DFT results

With r2SCAN+D3(BJ), we obtain for AgTa<sub>2</sub>Cl<sub>12</sub> in P-1 a volume of 25.3 Å³/atom.
With PBEsol, we obtain for Hg3CdTe4 in P-43m a lowest zone-center optical phonon frequency (negative if imaginary) of 18.46 cm-1, an average lattice thermal conductivity at 300 K of 1.620 W/m·K and an average κ<sub>L</sub> at 300 K (isotopically pure) of 1.626 W/m·K.
With r2SCAN+D3(BJ), we obtain for PNO<sub>2</sub>F<sub>6</sub> in Cmmm (at 0.5 GPa) a lowest zone-center optical phonon frequency (negative if imaginary) of 18.26 cm-1.
Calculations on AgKO<sub>2</sub> in C2/c (+1% biaxial strain in the (001) plane) with AM05 yield a volume of 20.4 Å³/atom.
Calculations on Al<sub>2</sub>In<sub>3</sub>P<sub>5</sub> in I-4m2 (+2% biaxial strain in the (001) plane) with r2SCAN+D4 yield a volume of 23.7 Å³/atom.
With SevenNet-0 (machine-learned potential), we obtain for MgZnHf4In6 in C2/m a shear modulus (VRH average) of 15.93 GPa, an E<sub>Hill</sub> of 45.00 GPa, a maximum zone-centre vibrational frequency of the computational cell of 220.0 cm-1, a ν<sub>VRH</sub> of 0.412, a longitudinal sound speed in the polycrystalline material of 3.319 km/s and a polycrystalline transverse sound velocity of 1.283 km/s.
With SevenNet-l3i5 (machine-learned potential), we obtain for Mg3Pd6Ag2Au in C2/m (-0.8% biaxial strain in the (001) plane) a strain-induced change in total energy of 1.475 meV atom⁻¹ and a mean in-plane normal stress in the tension-positive convention of -1.853 GPa.
With rev-vdW-DF2, we obtain for TeAsBr in P3m1 a lowest zone-center optical phonon frequency (negative if imaginary) of 78.42 cm-1, an average lattice thermal conductivity at 300 K of 3.514 W/m·K, an in-plane (⊥ c) lattice thermal conductivity at 300 K of 4.718 W/m·K, a κ<sub>L</sub>,c(300 K) of 1.104 W/m·K and an average κ<sub>L</sub> at 300 K (isotopically pure) of 3.549 W/m·K.
Calculations on V<sub>2</sub>Mn<sub>3</sub>O<sub>8</sub> in P-1 with vdW-DF-cx (remark: doubtful) yield an electron band mass of 2.77 m_0.
Calculations on AgCuB<sub>2</sub>S<sub>4</sub> in I-4 (+2.4% biaxial strain in the (100) plane) with HSE06 yield a lowest zone-center optical phonon frequency (negative if imaginary) of 65.43 cm-1.
With HSE06, we obtain for Rb2CaMgF6 in Fm-3m (at 1.5 GPa) a lowest zone-center optical phonon frequency (negative if imaginary) of 79.97 cm-1.
Experiment gives Ga2O3 (Ia-3) a = 9.255 Å (film, X-ray diffraction). Experiment gives Ga2O3 (α, R-3c) a density of 6.44 g/cm³ (X-ray density). Calculations on Ga2O3 in Ia-3 with r2SCAN yield a lattice parameter along the a axis of 9.264 Å, a ρ<sub>calc</sub> of 6.264 g cm⁻³, a ⟨d<sub>NN</sub>⟩ of 1.938 Å, a smallest first-neighbour distance of oxygen of 1.932 Å and a longest O–neighbour distance in the first coordination sphere of 2.046 Å.
With PBEsol, we obtain for ZnCdS<sub>2</sub> in P-4m2 (+0.8% uniaxial strain along [001]) a lowest zone-center optical phonon frequency (negative if imaginary) of 67.32 cm-1.
Calculations on ZnCa<sub>4</sub>Se<sub>5</sub> in I-4m2 with PBEsol (remark: without LO-TO splitting) yield a highest Γ-point phonon frequency of 272 cm-1.
With r2SCAN, we obtain for NbHfSc<sub>2</sub>Ge<sub>2</sub> in P-4m2 a N(E) within ~0.2 eV of E<sub>F</sub> of 0.695 states/eV per atom.
With PBEsol, we obtain for AlMoTi<sub>2</sub> in Fm-3m a volume of 15.5 Å³/atom.